| compound | space group | system | functional | calculated E_gap [eV] | experimental value |
|---|---|---|---|---|---|
| monoclinic AlGaNSb | No. 9 | - | DFT-HSE06 | 1.1 | - |
| trigonal ordered In₀.₂₅Al₀.₇₅Sb | No. 156 | - | HISS | 1.5 | - |
| hexagonal Ni₂SbSn | No. 187 | +1.2% equibiaxial strain in (0001) | AM05 | 0.0 | - |
| wurtzite AsIn | - | uniaxial [0001] strain of +1.6%, laterally clamped | DFT-HSE06 | 0.3 | AsIn (wurtzite, P63mc): band gap 0.48 eV (nanostructure, 10 K, polarized photocurrent spectroscopy) |
| Mg5ZnTe6 | P-31m | +2% uniaxial strain along [0001] | PBEsol+SOC | 0.0 | - |
| cubic CuNaS | No. 216 | - | DFT-r2SCAN | 0.6 | - |
| SrPtAs | P63/mmc | - | HSE12s | 0.0 | band gap 0 eV (a metal, no gap) |
| trigonal HfRe₃S₆Te₂ | No. 156 | - | HSE06+D3(BJ) | 0.0 | - |
| BiTiO3 | R-3c | - | DFT-HSE06 | 0.0 | - |
| tetragonal O₃SrTi | - | [100] axis strained uniaxially by +2% | TASK | 2.6 | unstrained O3SrTi (I4/mcm): band gap 3.2 eV (single crystal, 4.2 K, spectroscopic ellipsometry) |
| triclinic CuF₆Ge | No. 2 | (001) biaxial strain, ε∥ = -1.5%, ε⊥ = 0 | GW (G0W0@HSE06) | 8.6 | - |
| orthorhombic Al₂In₂Sb₅Tl | No. 44 | at 3 GPa | DFT-HSE06 | 0.8 | - |
| monoclinic As₂Ga₂In₂PSb | No. 6 | same cell size and shape as In₂Al₂PSbAs₂ | WC | 0.0 | - |
| Mo2VRh | P4/mmm | - | DFT-HSE06 | 0.0 | - |
| wurtzite BeTe | - | +1.5% equibiaxial strain in (112̄0) | WC | 2.1 | unstrained BeTe (zinc blende, F-43m): band gap 2.8 eV (300 K, indirect, optical reflection) |
| tetragonal BNiRh₂Ti | No. 123 | - | DFT-r2SCAN | 0.0 | - |
| monoclinic AgRbS₂Zn | No. 15 | - | DFT-r2SCAN | 1.6 | AgRbS2Zn (alloy, I4/mmm): band gap 2.05 eV (UV-vis diffuse reflectance) |
| rhombohedral S₂Zr | No. 166 | - | vdW-DF | 1.0 | S2Zr (phase not stated): band gap 1.68 eV (indirect) |
| tetragonal CSi | No. 136 | [100] axis strained uniaxially by -2% | PBE0 | 3.7 | unstrained CSi (α (mainly 6H), P63mc): band gap 2.86 eV (298 K) |
| monoclinic CaGe₂Se₄Sr | No. 10 | +2.4% equibiaxial strain in (001) | DD-r2SCANH | 2.0 | - |
| rhombohedral Cl₆Cu₂Sn | No. 146 | +3% equibiaxial strain in (0001) | RS-DDH | 2.5 | - |
| rhombohedral CaCdHP | No. 166 | - | B3PW91 | 2.2 | - |
| LiO8 | F222 | - | DFT-HSE06 | 0.0 | - |
| trigonal Cd₃Ni₂ | No. 164 | - | DFT-HSE06 | 0.0 | - |